Computed values

* LiCdBSe3 (space group Cc): r²SCAN+rVV10 average volume per atom 21.7 Å3/atom
* GaGe (space group R-3m), no spin: r²SCAN average volume per atom 23.2 Å3/atom
* cubic Li4Mg4Pt3AuIn4 (space group No. 215): PBEsol average volume per atom 16.8 Å3/atom
* orthorhombic Ba2Os3IrB3C (space group No. 25): r²SCAN average volume per atom 17.9 Å3/atom
* orthorhombic nickel tantalate (space group No. 60): r²SCAN+U average volume per atom 11.2 Å3/atom [lab value: NiTa2O6 (P42/mnm): volume 11.33 Å³/atom (diffraction)]
* Rb4O (space group Cmmm): optB86b-vdW average volume per atom 51.0 Å3/atom
* Li4Cu2O (space group P4/nmm): r²SCAN average volume per atom 10.7 Å3/atom
* tetragonal vanadium dioxide (space group No. 102): r²SCAN average volume per atom 9.8 Å3/atom [lab value: VO2 (P21/c): volume 9.79 Å³/atom (diffraction)]